First-principles data

[a Pourbaix diagram (r²SCAN+U, with tabulated energies of ions and oxides)] β-CsCoO₂, pH: 14: ΔG_pbx (pH 14, 1.6 V) = 0.33 eV atom⁻¹, fraction of atoms, not counting oxygen and hydrogen, that pass into solution or the gas phase at pH 14 and a potential of 1.6 V = 50 %, volume ratio of oxygen-containing solid products to the parent phase at pH 14 and 1.6 V = 0.4